DFT results

Crystal; Space group; Theory; Result; experimental value
cubic silver phosphate; -; optB86b-vdW; volume per atom 14 Å^3/atom; volume = 13.68 Å³/atom (diffraction)
spinel cadmium chromium sulfide; Fd-3m; optB86b-vdW; calculated energy gap 0.4 eV; optical gap = 1.6 eV (spinel, 298 K)